Calculated properties

## potassium metaniobate (KNbO3) (Pm-3m)
GGA-PBEsol results
remark: doubtful: it includes the strain energy of another functional's geometry
formation enthalpy: -2.59 eV atom⁻¹
experiment: KNbO3 (orthorhombic perovskite, Amm2): formation enthalpy -1336 kJ/mol (powder, 298 K, oxide melt solution calorimetry with thermochemical cycle)

## iron(III) tellurate (Fe2TeO6) (P42/mnm), spin polarization neglected
GGA-PBEsol results
remark: doubtful
total energy with respect to the ferromagnetically initialised solution: 150.7 meV per Fe atom

## alpha-NaH2N (Fddd), +1.5% uniaxial strain along [001]
HSE06@PBE results
calculated Eg: 3.29 eV

## ordered Sn0.5Ge0.5S0.5Se0.5 (Pm), +2% equibiaxial strain in (001), other strain components zero
rev-vdW-DF2 results
⟨dNN⟩: 2.586 angstrom
shortest center-to-vertex distance in the Se coordination polyhedron: 2.583 angstrom
maximum first-shell bond length around selenium: 2.825 angstrom

## ordered MoSe0.5Te1.5 (P3m1), under 4 GPa
PBE0@PBE results
calculated minimum direct energy gap: 2.152 eV

## cobalt monoaluminide (CoAl) (Pm-3m), lattice parameters set to RuAl values
GGA-PBEsol results
average DOS within approximately ±0.2 eV of the Fermi level: 0.584 states/eV per atom
mean carrier speed at the Fermi energy: 2.715 10⁵ m/s
largest local spin magnetic moment μ_spin: 0.000 Bohr magnetons
orientationally averaged unscreened plasma frequency: 3.711 eV
direction-averaged resistivity scaling figure of merit (ρ0λ): 17.57 10⁻¹⁶ Ω m²

## NbWS4 (Cm)
r²SCAN+D3(BJ) results
a-axis length: 12.21 angstrom
cell length b: 3.254 angstrom
c-axis lattice parameter: 5.654 angstrom
mass density: 6.060 g/cc
⟨dNN⟩: 2.416 angstrom
interaxial angle β in the conventional cell: 99.00 °

## SrYPt4C4 (F222)
MACE-MPA-0 (machine-learned potential) results
remark: doubtful: it relaxed to a cell whose proportions differ from the given one's by over 8%
formation enthalpy: 0.28 eV atom⁻¹

## NbZr2CN2 (Immm)
GGA-PBE results
volume: 11.9 A^3/atom

## PdAl2 (Fm-3m)
r²SCAN results
remark: without LO-TO splitting
maximum zone-center phonon frequency (no LO-TO splitting): 282 1/cm

## bromellite (beryllium monoxide)
PET-OMAD-S+D3(BJ) (machine-learned potential) results
volume: 6.8 A^3/atom
experiment: volume 6.90 Å³/atom (diffraction)

## ordered SnS1.25Se0.75 (R3m), +0.8% (0001) biaxial strain
GGA-PBE results
CBM effective mass: 0.35 m₀